First-principles data

| formula | symmetry | case | lab value | method | remark | result |
|---|---|---|---|---|---|---|
| HfW4Se5Te5 | P3m1 | - | - | r2SCAN+rVV10 | - | density of states N(E) averaged over approximately EF ± 0.4 eV 0.476 states/eV per atom |
| Co6NiTa2Si2 | P3m1 | - | - | PBEsol | - | mean atomic volume 11.9 Å^3/atom |
| Rh4CoPtAl6 | P4/mmm | - | - | r²SCAN | - | density of states N(E) averaged over approximately EF ± 0.4 eV 0.287 states/eV per atom; electron spin polarization in an energy window around EF 10.51 %; largest single-site spin moment (m_max) 0.632 Bohr magnetons |
| LiLuO2 | I41/amd | +1.5% biaxial strain in the (110) plane | - | r2SCAN+D3(BJ) | - | calculated band-gap energy 4.34 eV |
| HgZn4As3 | R-3m | on the lattice of NaZn4As3 | - | r²SCAN | - | density of states N(E) averaged over approximately EF ± 0.2 eV 0.260 states/eV per atom |
| IrCo3Ni | Imm2 | +2% biaxial strain in the (010) plane | - | r²SCAN | - | mean atomic volume 11.7 Å^3/atom |
| NaSc2NbO6 | R3 | - | - | HSE06 | - | mean atomic volume 12.1 Å^3/atom |
| MnNiSeS | Pmm2 | +2% uniaxial strain along [010] | - | r2SCAN+rVV10 | - | maximum distance from Ni to its first-shell neighbors 2.571 angstrom; avg. transverse strain εT -0.639 % |
| C12H4F4Cl2Se2 | P-1 | -1.5% uniaxial strain along [010] | - | HSE06+D3 | - | lattice parameter along the a axis 6.101 angstrom; length of lattice vector b 7.305 angstrom; c-axis length 8.022 angstrom; ρ 2.227 g/cm³; mean NN distance 1.336 angstrom; shortest center-to-vertex distance in the C coordination polyhedron 1.082 angstrom |
| CuGaTe2 | Pm | +1.6% biaxial strain in the (001) plane | - | r2SCAN+D3(BJ) | - | maximum distance from Ga to its first-shell neighbors 2.715 angstrom; strain perpendicular to the (001) plane -2.064 % |
| Sr4Ti3O10 | I4/mmm | +3% shear strain between [110] and [001] | - | PBEsol | - | energy relative to the unstrained structure 3.034 meV atom⁻¹; tangential stress 2.589 GPa |
| Pb3AsO4F3 | P1 | - | - | SevenNet-0 (machine-learned potential) | - | formation enthalpy -1.73 eV/atom |
| Co2Pt7 | P-31m | - | - | r2SCAN+SOC | - | calculated band-gap energy 0.00 eV |
| GeN | Pnnm | - | - | r²SCAN | - | G_VRH 59.43 GPa; Young's modulus (Voigt–Reuss–Hill average) 142.9 GPa; Poisson's ratio from the Hill-averaged bulk and shear moduli 0.202; vL (polycrystal) 5.690 km s⁻¹; S-wave velocity of the polycrystalline material 3.477 km s⁻¹ |
| C18H10Cl2P2 | P21/c | - | - | r2SCAN+D3(BJ) | - | calculated direct band gap 2.762 eV |
| MgLa2NiIn | P4/mmm | +4.5% shear strain between [110] and [001] | - | r²SCAN | - | density of states N(E) averaged over approximately EF ± 0.2 eV 0.774 states/eV per atom; energy relative to the unstrained structure 4.173 meV atom⁻¹; tangential stress 1.042 GPa |
| HfZr3Si2C6 | P3m1 | - | - | r²SCAN | - | ρ 5.602 g/cm³; mean NN distance 2.030 angstrom; lattice parameter along the a axis 3.427 angstrom; c-axis length 16.92 angstrom; average nearest-neighbor distance at the 4-coordinate Zr site 2.160 angstrom |
| VMo2PtSe8 | P2/m | - | - | MACE-MPA-0 (machine-learned potential) | doubtful: it includes the strain energy of another functional's geometry | formation enthalpy -0.40 eV/atom |
| CAl4F6O | R3m | - | - | HSE06+D3(BJ) | - | calculated band-gap energy 3.61 eV |
| NbCo3Te4 | P-43m | - | - | PET-OMat-S (machine-learned potential) | - | formation enthalpy -0.05 eV/atom |
| Cs2NaCrF6 | Fm-3m | - | Cs2NaCrF6 (R-3m): volume 16.88 Å³/atom (diffraction) | B1WC | - | mean atomic volume 16.1 Å^3/atom |
| BaSrCaFeO6 | P4/nmm | - | - | PBEsol+DMFT | - | calculated band-gap energy 0.00 eV |
| kesterite Cu2ZnSnSe4 | I-4 | +1.5% biaxial strain in the (110) plane | unstrained Cu2ZnSnSe4 (tetragonal (kesterite or stannite), I-4): band gap 0.93 eV (300 K, spectroscopic ellipsometry) | HSE06 | - | calculated direct band gap 0.698 eV |
| KAgCdS2 | P2/c | - | KAgCdS2 (alloy, P-3m1): band gap 1.92 eV (diffuse reflectance) | r2SCANh | - | calculated band-gap energy 2.98 eV |
| MnP2 | P6/mmm | - | - | PET-OMat-S (machine-learned potential) | not the ground state | mean atomic volume 13.8 Å^3/atom |
| HfZrSiGe | P21/m | - | - | PBEsol | - | density of states N(E) averaged over approximately EF ± 0.2 eV 0.293 states/eV per atom |
| Tl2Cu2TiSe4 | C2/m | - | - | SevenNet-0 (machine-learned potential) | - | formation enthalpy -0.58 eV/atom |
| Au2HgSiS2Se2 | Fmm2 | - | - | r²SCAN | - | mean atomic volume 23.8 Å^3/atom |
| HfZrIrCo | F-43m | - | - | WC | not the ground state | net spin moment 0.31 Bohr magnetons per atom |
| BiCrCl6 | C2 | on the lattice of BiCrBr6 | - | r2SCAN+rVV10 | - | effective mass of electrons 2.75 m₀ |
| LiSb3O4Br2 | Amm2 | -1% biaxial strain in the (100) plane | - | HSE06 | - | maximum distance from Br to its first-shell neighbors 4.219 angstrom; strain perpendicular to the (100) plane 0.213 % |
| MoSe2 | P-6m2 | at 2 GPa | MoSe2 (phase not stated): hole mass 0.67 m_e (monolayer, spin-resolved, lighter of two spin-split valence bands) | r2SCAN+rVV10 | - | directional harmonic mean hole mass ⟨1/mh*⟩⁻¹ 0.944 m₀ |